Ca3Y4Se8 (C2/m) was studied in r²SCAN+rVV10, where its heat of formation equals -2.2 eV atom⁻¹.
C5H6N2O2S (P-1) was studied in r²SCAN + SOC, where its magnitude of the valence-band spin splitting equals 0.00 meV, its coefficient α of the SOC-induced valence-band spin splitting equals 0.00 eV Å, its conduction-band spin splitting equals 0.00 meV and its spin-splitting strength α in the conduction band equals 0.00 eV Å.
In the lab, Ba2MgSi2O7 (C2/c) shows a bulk modulus of 85 GPa (high-pressure synchrotron X-ray diffraction). Within r2SCAN, monoclinic Ba2MgSi2O7 is found to have a B0 of 82 GPa.
Within r2SCAN, half-Heusler TbPtSb is found to have an elastic shear modulus of 52.7 GPa, an elastic modulus (E) of 136 GPa, a transverse contraction ratio of 0.29, a density ρ of 11 g/cm3, a B of 109 GPa and a universal anisotropy of 0.00.
Ti6CoRh5 (Cmmm) was studied in r2SCAN, where its plasma frequency equals 3.47 eV, its vF,rms equals 2.49 ×10⁵ m/s, its figure of merit ρ0λ equals 11.5 ×10⁻¹⁶ Ω m², its lowest Drude plasma frequency equals 3.20 eV, its largest intraband plasma frequency equals 3.92 eV and its product of resistivity and electron mean free path along the most favourable axis equals 9.76 ×10⁻¹⁶ Ω m².
Within r2SCAN, Sc8Ge3SiTe4 (R-3m) is found to have an elastic tensor component C11 of 129 GPa, an elastic tensor component C12 of 40.0 GPa, an elastic tensor component C13 of 47.2 GPa, an elastic tensor component C33 of 120 GPa, an elastic tensor component C44 of 54.6 GPa and an elastic tensor component C14 of -14.8 GPa.
FrLiMgS2 (I-4m2) was studied in r²SCAN + SOC, where its bandgap (r2SCAN, SOC included) equals 3.80 eV.
Within r²SCAN+rVV10, NaSnBrCl2 (P21/m) is found to have a 5s-projected electron count per Sn site in the occupied bands of 1.9, a Sn 5s-band center vs. VBM (occupied states) of -4.79 eV, a 5p-projected electron count per Sn site in the occupied bands of 1.4, a 4p-projected electron count per Br site in the occupied bands of 5.6, a Br 4p-band center vs. VBM (occupied states) of -1.27 eV and a 3p-projected electron count per Cl site in the occupied bands of 5.5.
Cs2LiWF6 (Pmmn) was studied in r²SCAN+U, where its electron DOS mass mde equals 0.31 m_e, its effective density of states in the conduction band at 300 K equals 4.4e+18 per cm³, its gap to the next-higher conduction band in the same spin channel equals 0.95 eV, its energy of the opposite-spin conduction band minimum above the CBM equals 0.47 eV, its valence-band hole effective mass equals 17 m_e and its mdh* equals 12 m_e.
Within r²SCAN+U, CuMn2O4 (Imma) is found to have an elastic tensor component C11 of 269 GPa, an elastic tensor component C12 of 96.2 GPa, an elastic tensor component C13 of 123 GPa, an elastic tensor component C22 of 270 GPa, an elastic tensor component C23 of 138 GPa and an elastic tensor component C33 of 223 GPa.
Within r2SCAN, Zr3Ir2CuZnAl2 (Amm2) is found to have a heat of formation of -0.8 eV atom⁻¹.
Within r2SCAN, LaPS (Pnma) is found to have a Pugh's ductility index (B/G) of 1.69, a speed of longitudinal sound waves of 5.24 km/s, a transverse wave speed cT of 3.02 km/s, a vm of 3.35 km/s, a Debye characteristic temperature of 349 K and a glass limit of κ_lat of 0.77 W m-1 K-1.